First-principles data

Compound & Space group & System & Method & Remark & Result & observed \\
\hline
Hf2SnS4Se2 & P-3m1 & +5.4% shear strain between [0001] and [1-100] & rVV10 & without LO-TO splitting & top optical phonon 308 cm⁻¹ & - \\
trigonal HfSeTe & P3m1, #156 & at 3 GPa & LDA (VWN) & - & density of states within about 0.2 eV of the Fermi level 0.244 states/eV per atom; mean Fermi velocity 4.049 10⁵ m/s & - \\
orthorhombic TiIr & Cmmm, #65 & -0.75% biaxial strain in the (001) plane & optB86b-vdW & - & density of states within about 0.2 eV of the Fermi level 0.791 states/eV per atom; mean Fermi velocity 3.628 10⁵ m/s; energy relative to the unstrained cell 2.438 meV/atom; mean in-plane stress, positive in tension -3.344 GPa & - \\
tetragonal Na2CsNbO4 & I-42m, #121 & -1% biaxial strain in the (001) plane & r2SCAN+D3(BJ) & - & energy relative to the unstrained cell 1.094 meV/atom; mean in-plane stress, positive in tension -1.010 GPa & - \\
Pb4Se5S3 & Cm & - & hybrid DFT (HSE06) & - & volume 28 Å³ per atom & - \\
monoclinic Sr2BaPbS4 & P2/m, #10 & - & DFT (r2SCAN) & - & energy of formation -2.0 eV per atom & - \\
trigonal YMn2O6 & P-31m, #162 & - & PBEsol+DMFT & - & calculated band gap 0.0 eV & - \\
delafossite LaCuO2 & - & +1% uniaxial strain along [11-20] & MS1 & - & calculated smallest direct gap 2.869 eV & - \\
monoclinic LiTaO3 & C2/m, #12 & - & hybrid DFT (HSE06) & - & calculated band gap 5.2 eV & LiTaO3 (R3c): band gap = 4.5 eV (UV absorption edge) \\
monoclinic CaBa4Se3S2 & Cm, #8 & - & PET-OMat-S (machine-learned potential) & - & energy of formation -2.0 eV per atom & - \\
rocksalt CaO & - & -1.5% uniaxial strain along [110] & PET-OMat-S+D3(BJ) (machine-learned potential) & - & lowest optical phonon at the zone centre (negative if imaginary) 266.7 cm⁻¹ & - \\
HfRuN & P4/nmm & - & hybrid DFT (HSE06) & - & energy of formation -1.1 eV per atom & - \\
cubic Mo2RuCu & Fm-3m, #225 & - & BEEF-vdW & without LO-TO splitting & top optical phonon 182 cm⁻¹ & - \\
pyrite-type MgO2 & - & +3% uniaxial strain along [001] & WC & - & lowest optical phonon at the zone centre (negative if imaginary) 206.8 cm⁻¹ & - \\
SrCa3Te3S & Amm2 & - & DFT (PBEsol) & - & bulk modulus 43 GPa & - \\
rhombohedral BaRhZn2 & R3m, #160 & - & PET-MAD-S 1.6 (machine-learned potential) & - & volume 23 Å³ per atom & - \\